Simulation summary

formula, symmetry, system, experimental value, theory, remark, result
Cs2GeCl3Br, Fmm2, -, -, HSE06, -, calculated band gap 2.38 eV
ordered TiAgCuAl0.5Ga0.5, P-4m2, -, -, PET-OMAD-S (machine-learned potential), doubtful: the cell and its end members may not have kept one structure, energy of mixing from TiAgCuAl and TiAgCuGa in the F-43m structure -0.012 meV/atom
Ir4Zn5, -, "(110)-cut slab, slab thickness ca. 11 Å, Miller indices {100} referred to the underlying cubic lattice", -, PBEsol, -, calculated band gap 0.00 eV
ordered Ga0.8Al0.1In0.1As0.2P0.8, C2, -, -, PBE0, -, calculated band gap 2.78 eV
Rb2VF4, I4/mmm, "Cs substituting for Rb, 1 in 8", -, TM, -, net spin moment of the cell 0.000 μB; largest spin moment on one atom 2.629 μB
ordered Sr0.75Ca0.25Rh2, Cm, "neutral strontium vacancy defect (next to 3 Ca, 12 Rh and 1 Sr), 36 atoms/cell", -, HSE12s, "doubtful: the average over energy may be far from the value at the Fermi level itself, and can even change the other way", density of states within about 0.4 eV of the Fermi level 0.545 states/eV per atom
MoSSe, Pmma, "2D sheet, 1 layer thick", -, PET-OMat-S+D3(BJ) (machine-learned potential), -, cleavage energy 0.53 J/m²
FePt3Ni4, Immm, "(010) surface, 9.4 Å film", -, PBEsol, -, surface energy 2.49 J/m²
Mg4Zn4S5Se3, P3m1, -, -, RS-DDH, -, calculated widest gap near the Fermi level 3.216 eV; calculated gap between filled and empty levels 3.216 eV
ordered In0.5Al1.5NP, P3m1, "aluminum-site silicon (site 2 of 3), substitution level 1/12", -, LAK, doubtful: it includes the strain energy of another functional's geometry, substitution energy 2.76 eV
Hf2Mn3Fe, R-3m, "manganese-site nickel, substitution level 1/12", -, r2SCAN, doubtful, density of states within about 0.4 eV of the Fermi level 0.744 states/eV per atom; spin polarisation near the Fermi level -4.51 %; net spin moment of the cell 25.81 μB; largest spin moment on one atom 2.916 μB
LaNi4In6, I-42m, "(001) surface, 4.7 Å film", -, r2SCAN, -, work function 4.19 eV
Zr2PdNiCu2Ga2, P-4m2, "neutral copper vacancy defect (14-fold site), 32 atoms/cell", -, r2SCAN, -, mean outward shift of the defect site's first shell of neighbours -0.027 Å; largest shift of a host atom 0.168 Å
BaMg6Ag2Au2, Amm2, -, -, LDA, doubtful: it includes the strain energy of another functional's geometry, formation energy -0.40 eV per atom
Rb2NaMnO4, P21/m, "(010) surface, 5.9 Å film", -, r2SCAN, -, magnetic moment 0.25 μB per atom
gallium nitride, P-6m2, -, "GaN (P63mc): Poisson's ratio = 0.18 (single crystal, 298 K)", r²SCAN+rVV10, -, elastic constant C44 21.18 GPa; Poisson's ratio (Hill average) 0.292
La2NiSb, Pnma, -, "a = 8.256, b = 4.522, c = 11.955 Å (powder and single-crystal X-ray diffraction, on the paper's own axes)", r2SCAN, -, lattice constant a 8.272 Å; lattice constant b 4.591 Å; lattice constant c 11.74 Å; density 6.825 g/cm³; mean distance to the nearest neighbour 2.722 Å; shortest distance between two atoms 2.578 Å
Co2Ag3Cu3, C2/m, -, -, HSE12, -, magnetic moment 0.49 μB per atom
W3Mo2S10, -, "neutral W-on-Mo antisite (site 1 of 2) in a sheet, 30-atom cell", -, HSE06, -, calculated widest gap near the Fermi level 2.295 eV; calculated gap between filled and empty levels 2.295 eV
V3SnO8, P2, -, -, BLYP, -, density of states within about 0.4 eV of the Fermi level 0.414 states/eV per atom; spin polarisation near the Fermi level 93.09 %; largest spin moment on one atom 1.102 μB
Fe2CoNi9, P4/mmm, "cobalt-site aluminum, substitution level 1/4", -, r2SCAN, -, substitution energy -1.67 eV
Ti5Se4, I4/m, -, -, r2SCAN, -, lattice constant a 9.680 Å; lattice constant c 3.496 Å
Ta2W3S10, P1, "sulfur-site selenium (site 10 of 10), substitution level 1/20", -, HISS, -, density of states within about 0.4 eV of the Fermi level 0.205 states/eV per atom
Co5PtAl6, Cmmm, "neutral cobalt vacancy defect (site 2 of 3), 36-atom supercell, referenced to the pure elements", -, PET-OMat-S (machine-learned potential), -, formation energy 1.24 eV